DFT results

Calculations on CuZnAs in P63mc, #186 (+2.4% (11-20) biaxial strain) with r²SCAN yield an a-axis lattice constant of 4.200 angstrom, a unit-cell edge length c of 7.324 angstrom, a crystal density of 6.188 g/cc, a mean NN distance of 2.431 angstrom, a shortest As–X distance (X in the first shell) of 2.417 angstrom and a maximum distance from As to its first-shell neighbors of 2.791 angstrom.

With r²SCAN, we obtain for WAs2 in C2/m, #12 an a-axis lattice constant of 9.073 angstrom, a length of lattice vector b of 3.349 angstrom, a unit-cell edge length c of 7.715 angstrom, a crystal density of 10.86 g/cc, a mean NN distance of 2.543 angstrom and a conventional unit cell angle β of 119.4 degrees. Measurements on it find a = 9.079, b = 3.318, c = 7.692 Å (on the paper's own axes).

Calculations on LiNbIrIn in F-43m, #216 with r²SCAN yield an a-axis lattice constant of 6.332 angstrom, a crystal density of 10.64 g/cc and a mean NN distance of 2.742 angstrom.

Calculations on MoN2F4 in P-1, #2 (+1.6% [100] uniaxial strain) with r2SCAN+rVV10 yield an a-axis lattice constant of 3.316 angstrom, a length of lattice vector b of 4.439 angstrom, a unit-cell edge length c of 7.560 angstrom, a crystal density of 3.012 g/cc, a mean NN distance of 1.689 angstrom and a shortest F–X distance (X in the first shell) of 1.874 angstrom.